First-principles data

compound	space group	case	measured	theory	result
HfVN₂	#59	(001) surface, t_film = 15.3 Å	-	DFT (PBE)	average nearest-neighbor distance 2.133 angstrom; geometric slab thickness excluding atomic radii 13.98 angstrom; separation of the closest pair of atoms 2.105 angstrom
WS2	P63/mmc	-	volume = 17.68 Å³/atom (diffraction)	DFT-LDA	average volume per atom 17.1 Å^3/atom